* BiSbSe₃ [#160]: PBE+D3(BJ) a 4.083 Å, c-axis lattice parameter 28.16 Å, ρ 6.955 g/cm³, average nearest-neighbour interatomic distance 2.865 Å, average spacing between adjacent layers 9.386 Å
* CdIn₂O₄ [#141], point defect Al_Cd, 1 in 4: PBEsol a 6.440 Å, c-axis lattice parameter 9.190 Å, ⟨dNN⟩ (dopant site, 4-fold coordination) 1.866 Å, relative change in mean atomic volume -2.359 %
* CaNi₄PbSi₂ [#187]: PBEsol a 3.898 Å, c-axis lattice parameter 9.427 Å
* In₂PAs [#156], point defect Ge_P (site 2 of 3), 1 in 9: PBEsol a 4.214 Å, c-axis lattice parameter 20.88 Å, ⟨dNN⟩ (dopant site, 4-fold coordination) 2.593 Å, relative change in mean atomic volume 0.576 %
* HfTiSi₂O₈ [#119], point defect P_O (site 2 of 2), 1 in 24: PBE a 6.561 Å, c-axis lattice parameter 6.143 Å, mean nearest-neighbor distance dNN of the dopant site 2.111 Å, relative change in mean atomic volume 4.500 %
* Bh CoPt [#187]: PBEsol a 2.680 Å, c-axis lattice parameter 4.210 Å, ρ 16.11 g/cm³, average nearest-neighbour interatomic distance 2.612 Å, minimum interatomic distance 2.612 Å; vs measured: CoPt (P4/mmm): density 15.5 g/cm³ (permanent magnet grade)
* Al₃GaN₄ [#221], point defect O_N (next to 6 Al), 1 in 16: PBEsol a 4.122 Å, ⟨dNN⟩ (dopant site, 6-fold coordination) 2.121 Å, relative change in mean atomic volume 1.759 %
* GaAlO₃ [#148]: PBEsol a 4.886 Å, c-axis lattice parameter 13.26 Å
* H₄MnO₂Cl₂ [#12]: r²SCAN (remark: not the ground state) a 7.341 Å, lattice parameter b 8.654 Å, c-axis lattice parameter 3.686 Å; vs measured: a = 7.406, b = 8.803, c = 3.688 Å (298 K, X-ray powder diffraction, on the paper's own axes)
* Hf₂TiVO₈ [#35]: PBEsol a 6.617 Å, lattice parameter b 6.635 Å, c-axis lattice parameter 6.109 Å
* BiRuO3 [R3c], Pb substituting for Bi, 1 in 6: PBEsol a 5.712 Å, c-axis lattice parameter 12.62 Å, ⟨dNN⟩ (dopant site, 6-fold coordination) 2.629 Å, relative change in mean atomic volume 0.873 %
* TiAl2 [Cmmm], Nb substituting for Ti, 1 in 12: PBEsol a 3.902 Å, lattice parameter b 12.09 Å, c-axis lattice parameter 3.963 Å, ⟨dNN⟩ (dopant site, 12-fold coordination) 2.826 Å, relative change in mean atomic volume 0.152 %
* Ba₂Zr₆BCl₁₇ [#87]: PBEsol a 11.49 Å, c-axis lattice parameter 9.866 Å; vs measured: a = 11.473, c = 9.881 Å (diffraction)
* Li₂Cr₃TeO₈ [#166], point defect W_Cr, 1 in 6: PBEsol a 5.883 Å, c-axis lattice parameter 15.66 Å, ⟨dNN⟩ (dopant site, 6-fold coordination) 1.990 Å, relative change in mean atomic volume 3.429 %
* InAlN2 [Pmc21]: PBE a 3.322 Å, lattice parameter b 5.816 Å, c-axis lattice parameter 5.424 Å, ρ 5.382 g/cm³, average nearest-neighbour interatomic distance 1.973 Å, minimum interatomic distance 1.897 Å
* Nb2CSn MAX phase [P63/mmc], O substituting for C, 12.5% O: r²SCAN a 3.278 Å, c-axis lattice parameter 13.67 Å, ⟨dNN⟩ (dopant site, 6-fold coordination) 2.224 Å, relative change in mean atomic volume -0.035 %
* SnGe₃ [#156]: PBEsol a 4.154 Å, c-axis lattice parameter 6.875 Å, ρ 5.440 g/cm³, average nearest-neighbour interatomic distance 2.514 Å, closest contact distance among atoms other than hydrogen 2.472 Å
* SbI3Cl3F5 [P1]: PBE+D3(BJ) (remark: doubtful) a 6.279 Å, lattice parameter b 6.343 Å, c-axis lattice parameter 8.146 Å
* Ga₃AsSb₂ [#119]: r²SCAN a 4.235 Å, c-axis lattice parameter 17.89 Å, ρ 5.459 g/cm³, average nearest-neighbour interatomic distance 2.572 Å, minimum interatomic distance 2.514 Å
* RbCd4As3 [R-3m]: PBEsol a 4.473 Å, c-axis lattice parameter 36.70 Å; vs measured: a = 4.475, c = 36.946 Å (200 K, diffraction)
* Ba2PtAuAs2 [Amm2]: PBEsol a 9.336 Å, lattice parameter b 4.396 Å, c-axis lattice parameter 7.586 Å, ρ 8.710 g/cm³, average nearest-neighbour interatomic distance 2.813 Å, average distance from Au to its 3 nearest neighbors 2.533 Å
* 1T-IrTe2, Bi incorporated on the Ir sublattice, 1 out of 9: PBE+D3(BJ) a 4.013 Å, c-axis lattice parameter 5.221 Å, ⟨dNN⟩ (dopant site, 6-fold coordination) 2.984 Å, relative change in mean atomic volume 3.463 %
* NiAs-type TiS, point defect Mo_Ti, 1 in 18: r²SCAN a 3.266 Å, c-axis lattice parameter 6.403 Å, ⟨dNN⟩ (dopant site, 6-fold coordination) 2.491 Å, relative change in mean atomic volume -0.217 %
* 15R-ZnS [#160], point defect Ga_Zn (site 4 of 5), 1 in 20: r²SCAN a 3.821 Å, c-axis lattice parameter 47.01 Å, ⟨dNN⟩ (dopant site, 4-fold coordination) 2.453 Å, relative change in mean atomic volume 1.240 %